| crystal | symmetry | theory | cell volume per atom [Å3/atom] | measured |
|---|---|---|---|---|
| RbYMgTe3 | P21/m, #11 | r²SCAN+rVV10 | 37 | - |
| Hf4Fe3Ru | P4/mmm | r2SCAN | 16 | - |
| MgMnZn4 | F-43m, #216 | r2SCAN | 15 | - |
| TbRu2Si2 | I4/mmm, #139 | r2SCAN | 17 | volume = 16.53 Å³/atom (diffraction) |
| LaPdCd2 | Cmcm, #63 | r2SCAN | 23 | - |
| BaPt2InSn | P4/nmm, #129 | r2SCAN | 24 | - |
| SrScTiPt2 | I-4m2 | r2SCAN | 22 | - |
| V2Ni6Cu | P42/mnm, #136 | r2SCAN | 11 | - |
| Na7O2I3 | I4/mmm, #139 | r2SCAN | 23 | - |
| LaAg4Zn2 | I4/mmm, #139 | r2SCAN | 19 | - |
| RbFeInF6 | C2 | r²SCAN+U | 18 | - |
| Cu3Bi | P-3m1, #164 | r²SCAN+rVV10 | 17 | - |
| Y3Ag2Au | P4/mmm, #123 | r2SCAN | 24 | - |
| Y2Ir7 | R-3m, #166 | r2SCAN | 17 | - |
| ZrCu3Al2 | P6/mmm | r2SCAN | 15 | - |
| Ag6TcCl12 | R-3, #148 | r²SCAN+rVV10 | 23 | - |